First-principles data

At the r2SCAN level, Sc2Au3In5 [Cmc2_1] shows a calculated band-gap energy (incl. SOC) of 0.00 eV.
At the r2SCAN+rVV10 level, BaPdBi3 [Pmn2_1] shows a calculated band-gap energy (incl. SOC) of 0.00 eV.
According to r2SCAN, TiTaNb6 [Amm2] has a calculated band-gap energy (incl. SOC) of 0.00 eV.
According to r2SCAN, Mg2InSn2 [Cmmm] has a calculated band-gap energy (incl. SOC) of 0.00 eV.
According to r2SCAN, Sr2PtCu3Ge4 [P-4m2] has a calculated band-gap energy (incl. SOC) of 0.00 eV.
According to HSE06, ordered La2BiAs0.5P0.5 [P2/m] has a calculated band-gap energy (incl. SOC) of 0.00 eV.
According to r2SCAN, La3Co3Bi [P2_1/m] has a calculated band-gap energy (incl. SOC) of 0.00 eV.
According to r2SCAN, MgRuIr2 [P4/mmm] has a calculated band-gap energy (incl. SOC) of 0.00 eV.
At the r2SCAN level, LaPt2P2 [I4/mmm] shows a calculated band-gap energy (incl. SOC) of 0.00 eV.
At the HSE06 level, Ba2BiSb [Amm2] shows a calculated band-gap energy (incl. SOC) of 0.00 eV.
According to r2SCAN+rVV10, ordered Rb1.5Na0.5UTe3 [C2/m] has a calculated band-gap energy (incl. SOC) of 0.07 eV.
According to r2SCAN, HfV2Mn3 [P4/mmm] has a calculated band-gap energy (incl. SOC) of 0.00 eV.
At the r2SCAN level, Cu2InSnS4 [I-42m] shows a calculated band-gap energy (incl. SOC) of 0.00 eV.
According to r2SCAN, Ca2GaSn4 [I4/mmm] has a calculated band-gap energy (incl. SOC) of 0.00 eV.
At the r2SCAN level, Ga2Sn [P6_3/mmc] shows a calculated band-gap energy (incl. SOC) of 0.00 eV.
According to r2SCAN, Sc4Pd2Pt3 [C2/m] has a calculated band-gap energy (incl. SOC) of 0.00 eV.
At the r2SCAN level, Ag2BiTeO6 [R-3] shows a calculated band-gap energy (incl. SOC) of 0.00 eV.
At the r2SCAN level, Mn3Pt12Ag [P4/mmm] shows a calculated band-gap energy (incl. SOC) of 0.00 eV.
According to HSE06, PdTeSe [Pmn2_1] has a calculated band-gap energy (incl. SOC) of 0.00 eV.
At the r2SCAN level, Mg5Pt6Zn [Immm] shows a calculated band-gap energy (incl. SOC) of 0.00 eV.
When ZnSnP14 (Pnma) is measured, the band gap is 1.6 eV. According to HSE06, ZnSnP14 [Pnma] has a calculated band-gap energy (incl. SOC) of 1.88 eV.
At the r2SCAN level, YPtSn2 [P4/nmm] shows a calculated band-gap energy (incl. SOC) of 0.00 eV.
According to r2SCAN+rVV10, Rb3BiPu3S8 [R-3m] has a calculated band-gap energy (incl. SOC) of 0.00 eV.
At the HSE06 level, Cu2InTe2S [Cc] shows a calculated band-gap energy (incl. SOC) of 0.00 eV.